Computed values

We ran r2SCAN+rVV10 on Si2O3S [P21] and found that its energy of formation is -2.4 eV/atom.

When lanthanum magnesium telluride (La2Mg2Te5) [P-4m2] is calculated with PET-MAD, harmonic, on a structure that the potential relaxed and DFT didn't, the lowest optical phonon at Γ (negative if imaginary) by a learned potential is 5 cm⁻¹, the highest phonon at Γ without the LO shift by a learned potential is 297 cm⁻¹, the lowest phonon among the waves that double the cell (negative if imaginary) by a learned potential is 2 cm⁻¹, the most imaginary phonon (negative, or 0 if there is none) by a learned potential is 0 cm⁻¹, the top of the phonon spectrum by a learned potential is 297 cm⁻¹ and the mean phonon frequency by a learned potential is 122 cm⁻¹.

We ran r2SCAN meta-GGA on Co2MnO5(OH) [Pmn21] and found that its density is 5.58 g/cm³ and its energy above competing phases is 22 meV/atom.

When scandium osmium oxide (ScOsO4) [I41md] is calculated with HSE06 hybrid DFT, the volume is 11 Å³/atom.

We ran r2SCAN meta-GGA on MgSiN2 [R-3m] and found that its shear modulus is 207 GPa and its Young's modulus is 484 GPa. Measurements on MgSiN2 (Pna21) find a shear modulus of 113 GPa (powder) and a Young's modulus of 281 GPa (ceramic).

We ran r2SCAN+U on NiTiSiO5 [Pnnm] and found that its density is 3.69 g/cm³ and its energy above competing phases is 29 meV/atom.

We ran rev-vdW-DF2 on BPS4 [P-42c] and found that its net moment is 0.0 μB/atom.

We ran r2SCAN meta-GGA on indium tantalum oxide (In2TaO5) [C2/c] and found that its net moment is 0.0 μB/atom.

When Sb2TeSe2 [R3m] is calculated with r2SCAN+rVV10, the step in the vacuum level across a free layer is 0.55 eV.

When zinc gallium germanide (Zn2Ga3Ge5) [Pmma] is calculated with r2SCAN meta-GGA, the net moment is 0.0 μB/atom.

We ran r2SCAN+rVV10 on Cs6GaBi3 [P21/m] and found that its energy of formation is -0.6 eV/atom.

We ran r2SCAN+rVV10 on chromium zinc phosphide (CrZn3P4) [I-42m] and found that its energy of formation is 0.0 eV/atom.

We ran DD-r2SCANH with spin-orbit coupling on TiMoCo2Ge2 [P-4m2] and found that its excess of the least direct gap over the band gap by DD-r2SCANH is 0.72 eV.

When TiFeSi [Pnma] (double counting: fixed, bands: pbesol, kelvin: 600) is calculated with PBEsol+DMFT at 600 K with a fixed double counting, paramagnetic, the paramagnet's gap by DMFT is 0.0 eV, the mass enhancement by DMFT is 1.30, the electronic heat capacity coefficient γ by DMFT, per formula unit is 3.0 mJ/(mol K²), the paramagnet's largest lasting local moment along one axis by DMFT is 0.10 μB and the largest instantaneous local moment along one axis by DMFT is 1.68 μB.

We ran r2SCAN meta-GGA on manganese gallium germanide (Mn2GaGe) [P4/mmm] and found that its volume is 15 Å³/atom.

When hexagonal cesium manganese fluoride [P63/mmc] is calculated with r2SCAN+U, the computed least direct gap is 4.69 eV.

We ran r2SCAN meta-GGA on La2Ge2VN5 [Cc] (no spin) and found that its energy of formation is -0.9 eV/atom.

We ran r2SCAN meta-GGA on a (01-12)-oriented surface of mercury zinc oxide (HgZnO2) [R-3m] and found that its ionization energy is 5.3 eV.

We ran r2SCAN meta-GGA on titanium tungsten manganese boride (TiW2Mn4B4) [I4/mmm] and found that its net moment is 0.0 μB/atom.

We ran r2SCAN meta-GGA on Rb4NaGeO3(NH)(NH2) [P-1] and found that its density is 3.43 g/cm³, its energy above competing phases is 24 meV/atom and its cohesive energy is 3.40 eV/atom.

When SrSc2SiO6 [Pnma] is calculated with PET-MAD, harmonic, on a structure that the potential relaxed and DFT didn't, the lowest optical phonon at Γ (negative if imaginary) by a learned potential is 78 cm⁻¹, the highest phonon at Γ without the LO shift by a learned potential is 995 cm⁻¹, the lowest phonon among the waves that double the cell (negative if imaginary) by a learned potential is 47 cm⁻¹, the most imaginary phonon (negative, or 0 if there is none) by a learned potential is 0 cm⁻¹, the top of the phonon spectrum by a learned potential is 1022 cm⁻¹ and the mean phonon frequency by a learned potential is 400 cm⁻¹.

When zirconium ruthenium oxide (ZrRu2O5) [Pmn21] is calculated with r2SCAN meta-GGA, the volume is 12 Å³/atom.

When manganese gallium boride (MnGaB) [C2/m] is calculated with r2SCAN meta-GGA, the largest atomic moment is 3.23 μB, the magnetisation is 0.39 T, the size of the spin polarisation at Fermi level is 4 % and the lead of parallel spins over the best other order is -4 meV per magnetic atom.

We ran r2SCAN+U on cobalt iron fluoride (CoFeF5) [P-1] and found that its computed least direct gap is 2.15 eV.